DFT results

When LaNi2P2 in I4/mmm (+2% biaxial strain in the (001) plane, other dimensions held) is calculated with hybrid DFT (HSE06), the density of states within about 0.2 eV of the Fermi level is 0.306 states/eV per atom.
We ran DFT (r2SCAN) on PdNi2Ga in P4/mmm (-0.8% biaxial strain in the (110) plane) (remark: without LO-TO splitting) and found that its highest zone-center phonon is 271 cm⁻¹.
When Hf₂Ni₄Sb₄Zr in I4̄2m, #121 is calculated with r2SCAN+rVV10, the volume is 19.7 Å³ per atom.
We ran B1WC on AuCu₂PS₄ in I4̄2m, #121 and found that its calculated band gap is 1.81 eV.
When Cs2Li3I5 in C2/m is calculated with DFT-PBEsol, the static dielectric constant is 8.9.
When F₆LiTc in Fm3̄m, #225 is calculated with rSCAN, the density of states within about 0.2 eV of the Fermi level is 1.669 states/eV per atom.
We ran AM05 on B20 CoSi in P2₁3, #198 (remark: doubtful: it includes the strain energy of another functional's geometry) and found that its formation energy is -0.80 eV per atom. When it is measured, the formation enthalpy is -94.59 kJ/mol (298 K, Knudsen effusion mass spectrometry).
When S₂Se₃Te₂Zn₇ in R3m, #160 is calculated with DFT (r2SCAN), the lowest optical phonon at the zone centre (negative if imaginary) is 28.19 cm⁻¹, the mean lattice thermal conductivity at 300 K is 8.969 W/(m K), the lattice thermal conductivity across the c axis at 300 K is 9.790 W/(m K) and the mean lattice thermal conductivity at 300 K with a single isotope of each element is 9.277 W/(m K).
We ran GFN1-xTB (tight binding) on AlAs₂Ga₃P₂ in R3m, #160 ((112̄0)-plane biaxial strain: +3%) and found that its volume is 23.7 Å³ per atom.
We ran DFT (r2SCAN) on PbMg4SeTe4 in I4/mmm (at 2 GPa) and found that its change in volume is -3.626 %.
We ran DFT-PBEsol on As₂BaMgSr in Cmc2₁, #36 (pressurized to 1.5 GPa) and found that its lowest optical phonon at the zone centre (negative if imaginary) is 66.08 cm⁻¹.
When AlLaTe₂ in Pm, #6 is calculated with DFT (r2SCAN), the calculated band gap is 0.55 eV.
We ran PET-OMAD-S (machine-learned potential) on MoPt2-type Pt₂W (pressurized to 4 GPa) and found that its volume is 14.8 Å³ per atom.
When CdO₂Zn in P4/mmm, #123 (+3.6% uniaxial deformation along [001]) is calculated with PBEsol+U, the lowest optical phonon at the zone centre (negative if imaginary) is -220.4 cm⁻¹.
When AuF₄Li in I4/mcm, #140 is calculated with DFT (LDA), the calculated smallest direct gap is 1.453 eV.
We ran DFT (LDA) on Bi₂O₇Sr₂ in Imma, #74 ((010)-plane biaxial strain: +1%) and found that its calculated band gap is 0.40 eV.
We ran DFT-PBEsol on AgAuZn₂Zr₂ in P6̄m2, #187 (pressurized to 7.5 GPa) and found that its density of states within about 0.2 eV of the Fermi level is 0.487 states/eV per atom.
When CoSiTi₂ in F4̄3m, #216 is calculated with DFT-PBEsol (remark: without LO-TO splitting), the highest zone-center phonon is 338 cm⁻¹.
When Cu₂GeHgSe₃Te in Cm, #8 is calculated with hybrid DFT (HSE06), the volume is 24.8 Å³ per atom.
When Al₂Cd₄NO₄P in Cm, #8 is calculated with MACE-MPA-0 (machine-learned potential), the bulk modulus is 104 GPa.
We ran DFT-PBEsol on Al₃AsGa₂P₄ in Imm2, #44 (pressurized to 8 GPa) (remark: without LO-TO splitting) and found that its highest zone-center phonon is 496 cm⁻¹.
We ran DFT-PBEsol on AlGa₃P₂Sb₂ in P3m1, #156 and found that its density of states within about 0.2 eV of the Fermi level is 0.050 states/eV per atom, its shear modulus (Hill average) is 35.01 GPa, its Young's modulus (Hill average) is 88.58 GPa, its elastic constant C11 is 110.2 GPa, its elastic constant C12 is 41.65 GPa and its elastic constant C13 is 29.80 GPa.
When CoIr₃Sb₄Te₄ in R3, #146 ((0001)-plane biaxial strain: -2.4%) is calculated with hybrid DFT (HSE06), the lowest optical phonon at the zone centre (negative if imaginary) is 94.92 cm⁻¹.
We ran DFT (r2SCAN) on B1 CdO (+2.4% (001) biaxial strain, out-of-plane dimension fixed) and found that its density of states within about 0.2 eV of the Fermi level is 0.062 states/eV per atom, its energy relative to the unstrained cell is 14.18 meV/atom and its mean in-plane stress, positive in tension is 6.755 GPa.
When CsGeI₆Sb in P312, #149 (pressurized to 4 GPa) is calculated with DFT-PBEsol, the volume is 38.1 Å³ per atom.
We ran DFT (r2SCAN) on CaZn2TeO6 in R3 and found that its lowest optical phonon at the zone centre (negative if imaginary) is 92.28 cm⁻¹, its mean electronic relative permittivity is 3.812, its long-wavelength refractive index (mean over directions) is 1.952 and its birefringence (extraordinary less ordinary index) is -0.040.
When Gd2S3-type Sc2O3 in Pnma is calculated with AM05, the calculated smallest direct gap is 2.294 eV. In the lab, Sc2O3 (bixbyite, Ia-3) shows a band gap of 6.3 eV.
When GaInLi₂Se₄ in I4̄, #82 is calculated with r2SCAN+D3(BJ)-ATM, the volume is 24.4 Å³ per atom.
We ran PET-OMat-S (machine-learned potential) on AsIn₄Sb₃ in Pmm2, #25 ((001)-plane biaxial strain: +2%) and found that its lowest optical phonon at the zone centre (negative if imaginary) is 38.02 cm⁻¹.
We ran GAM on AlN₂Sc in R3̄m, #166 (pressurized to 10 GPa) and found that its lowest optical phonon at the zone centre (negative if imaginary) is 206.5 cm⁻¹.
When Au₅Ta in P6̄2m, #189 is calculated with N12, the formation energy is 0.01 eV per atom.
We ran DFT (r2SCAN) on AgAl₃ in Pmmm, #47 (remark: without LO-TO splitting) and found that its highest zone-center phonon is 307 cm⁻¹.